Lattice constant c, by material and method

### N-melilite La2Si3N4O3
| source | value | notes |
|---|---|---|
| PBE | 5.166 Å | calculated |
| PBEsol | 5.101 Å | calculated |
| lab | 5.11 Å | - |

### 1T-NbSe2
| source | value | notes |
|---|---|---|
| r²SCAN+rVV10 | 6.28 Å | calculated |
| r²SCAN+D3(BJ) | 6.244 Å | calculated |
| PBE+D3(BJ) | 6.105 Å | calculated |
| lab | 6.29 Å | 1T |

### Sr2RhO4 (I4/mmm)
| source | value | notes |
|---|---|---|
| PBEsol | 12.56 Å | calculated |
| PBE | 12.75 Å | calculated |
| lab | 12.9 Å | K2MgF4 type |

### UPSe (P4/nmm)
| source | value | notes |
|---|---|---|
| PBEsol | 8.09 Å | calculated |
| lab | 8.185 Å | X-ray powder diffraction |